First-principles data

Compound, Space group, Functional, Volume [Å³ per atom], experiment
HfSr2S4, "I-42d, No. 122", r²SCAN+rVV10, 22.1, -
AlFeO3, "C2/m, No. 12", r²SCAN+U, 10.4, "AlFeO3 (Pna21): volume = 9.82 Å³/atom (30 K, diffraction)"
AlSrSbO4, "P2_1/c, No. 14", r²SCAN, 15.3, -
Zn3Mn2Sb4, "Pm, No. 6", r²SCAN+rVV10, 22.3, -
Mo2ZrO5, "P-1, No. 2", r²SCAN, 11.4, -
Mo3AlO6, "R-3, No. 148", r²SCAN, 11.9, -
VNbCrO6, "P4_2nm, No. 102", r²SCAN+U, 10.5, -
MgTl2O4, "Fd-3m, No. 227", r²SCAN, 14.0, -
Sn2TiAs4, "P3m1, No. 156", r²SCAN+rVV10, 21.8, -
Sc2Zn2S5, "I4/mmm, No. 139", r²SCAN+rVV10, 18.9, -
GeMoSe5, "Immm, No. 71", r²SCAN+rVV10, 28.9, -
InSb, -, r²SCAN+rVV10, 34.7, volume = 34.12 Å³/atom (diffraction)